Gd3RuO7 (Cmcm): calculated and measured properties

Volume. Calculations give 12.9 Å³/atom with r2SCAN+rVV10, 13.09 Å³/atom with r²SCAN, 12.84 Å³/atom with GGA-PBEsol, 13.45 Å³/atom with PBE+U and 13.38 Å³/atom with PET-OMat-S (machine-learned potential). In the lab it is 13.11 Å³/atom (diffraction).